{"compound": "orthorhombic La₄GeP₂", "space_group": "Cmcm, #63", "method": "r²SCAN+rVV10", "volume [Å³/atom]": 29.9}
{"compound": "tetragonal HfMnRh₄Zn₂", "space_group": "P4/mmm, #123", "method": "r2SCAN", "states at Fermi level with spin-orbit coupling [per eV per atom]": 0.46, "cohesive energy with spin-orbit coupling [eV/atom]": 4.85}
{"compound": "orthorhombic La₃Mg₂Pd₂Si₄", "space_group": "Immm, #71", "method": "r2SCAN", "elastic constant (C11) [GPa]": 127, "elastic constant (C12) [GPa]": 57.0, "elastic constant (C13) [GPa]": 46.2, "elastic constant (C22) [GPa]": 152, "elastic constant (C23) [GPa]": 62.7, "elastic constant (C33) [GPa]": 156}
{"compound": "monoclinic C₁₄H₂₂", "space_group": "P2₁/c, #14", "method": "r²SCAN+rVV10", "formation energy [eV/atom]": -0.13}
{"compound": "monazite-type terbium orthophosphate", "method": "r²SCAN shifted to the HSE06 gap", "remark": "4f levels left out", "onset of direct absorption at 1 per μm [eV]": 8.00, "theoretical onset above band gap [eV]": 0.23, "onset of direct absorption at 10 per μm [eV]": 8.28, "direct absorption at 589 nm [per μm]": 0.00, "efficiency of an ideal solar cell 0.5 μm thick by direct absorption [%]": 0.0}
{"compound": "tetragonal Cs₂RbCa₂Cl₇", "space_group": "I4/mmm, #139", "method": "r²SCAN+rVV10", "electron effective mass [m_e]": 0.46}
{"compound": "rhombohedral Ni₃Fe₂Sb(PO₄)₆", "space_group": "R3, #146", "method": "r²SCAN+U", "field gradient Vzz (Sb) [×10²¹ V/m²]": 0.03}
{"compound": "tetragonal Y₅CTe₄", "space_group": "I4, #79", "method": "r²SCAN+rVV10", "electrons per atom (filled shells, Y 4d)": 2.1, "electrons per atom (filled shells, C 2p)": 3.3, "band centre from the Fermi level (filled shells, C 2p) [eV]": -2.53, "electrons per atom (filled shells, Te 5s)": 1.6, "band centre from the Fermi level (filled shells, Te 5s) [eV]": -12.62, "electrons per atom (filled shells, Te 5p)": 4.5}
{"compound": "Ta4FeCu", "space_group": "P4/mcc", "method": "r2SCAN", "field gradient Vzz (Cu) [×10²¹ V/m²]": 3.86, "field gradient's asymmetry (Cu)": 0.00, "quadrupole coupling size (Cu) [MHz]": 20.5, "highest NQR line (Cu) [MHz]": 10.3}
{"compound": "triclinic C₂₀H₂₄N₂O₆S₂", "space_group": "P1̄, #2", "method": "r²SCAN+rVV10", "mean Bader charge (C) [e]": 0.12, "mean Bader charge (H) [e]": 0.09, "mean Bader charge (O) [e]": -1.33, "mean Bader charge (N) [e]": -1.45, "mean Bader charge (S) [e]": 3.13}
{"compound": "hexagonal Hf₄InAsN₂", "space_group": "P6̄m2, #187", "method": "r2SCAN", "interband ε2 (3 eV)": 15, "interband ε2 (5 eV)": 7.6}
{"compound": "orthorhombic PdPt₁₄Zn", "space_group": "Amm2, #38", "method": "r2SCAN", "mean Bader charge (Pd) [e]": 0.08, "mean Bader charge (Pt) [e]": -0.06, "mean Bader charge (Zn) [e]": 0.79}
{"compound": "rhombohedral Sn₅O(PO₄)₆", "space_group": "R3̄, #148", "method": "r2SCAN", "electrons per atom (filled shells, Sn 5s)": 0.6, "band centre from the valence band top (filled shells, Sn 5s) [eV]": -7.96, "electrons per atom (filled shells, Sn 5p)": 0.9, "band centre from the valence band top (filled shells, Sn 5p) [eV]": -5.10, "electrons per atom (filled shells, P 3p)": 1.0, "band centre from the valence band top (filled shells, P 3p) [eV]": -4.93}
{"compound": "MgRh2Sn4", "space_group": "R-3m", "method": "r2SCAN", "mean Bader basin volume (Mg) [Å³]": 7.4, "mean Bader basin volume (Rh) [Å³]": 22.5, "mean Bader basin volume (Sn) [Å³]": 25.2}
{"compound": "tetragonal Cr₂Cu₂As₃O", "space_group": "P4/nmm, #129", "method": "r²SCAN+rVV10", "magnetic moment [μB/atom]": 0.00}
{"compound": "hexagonal La₅Si₃", "space_group": "P6₃/mcm, #193", "method": "r2SCAN", "mean Bader basin volume (La) [Å³]": 27.0, "mean Bader basin volume (Si) [Å³]": 35.0}
{"compound": "triclinic sodium lanthanum sulfate (NaLa(SO₄)₂)", "space_group": "P1̄, #2", "method": "r²SCAN shifted to the HSE06 gap", "refractive index at 589 nm (at 24° from c)": 1.63, "refractive index at 589 nm (at 32° from b)": 1.65, "refractive index at 589 nm (at 7° from a)": 1.67}
{"compound": "YMg2Rh", "space_group": "Cmcm", "method": "r2SCAN", "remark": "metallic, and in good metals electrons carry most of the heat", "bulk over shear modulus": 2.27, "longitudinal sound speed [km/s]": 4.81, "transverse sound speed [km/s]": 2.54, "mean sound speed [km/s]": 2.83, "Debye temperature [K]": 304, "minimum lattice thermal conductivity [W/(m K)]": 0.71}
{"compound": "tetragonal silicon carbide (SiC)", "space_group": "P4₂/mnm, #136", "method": "r2SCAN", "formation energy [eV/atom]": -0.22, "expt.": "SiC (F-43m): formation enthalpy -73.1 kJ/mol (give or take 0.033, at 298 K)"}
{"compound": "rhombohedral Mn₂Ni₃P", "space_group": "R3̄m, #166", "method": "r2SCAN", "colour CIELAB (L*)": 80, "colour CIELAB (a*)": -4, "colour CIELAB (b*)": 4, "colour CIELAB (C*)": 5}
{"compound": "monoclinic La₄Pd₂Sn₅", "space_group": "C2/m, #12", "method": "r2SCAN", "states at the Fermi level [per eV per atom]": 0.50}
{"compound": "La3MgNi3", "space_group": "Cmcm", "method": "r2SCAN", "resistivity times mean free path along worst axis [×10⁻¹⁶ Ω m²]": 23.5}
{"compound": "CeIr3B2", "space_group": "P6/mmm", "method": "r2SCAN", "absorption of a small sphere in water (400 to 700 nm) [μm²/μm³]": 11, "absorption of a small sphere in water (700 to 1350 nm) [μm²/μm³]": 3.3}
{"compound": "trigonal NaMgNiIO₆", "space_group": "P312, #149", "method": "r2SCAN", "hole mass (in the ab plane) [m_e]": 11}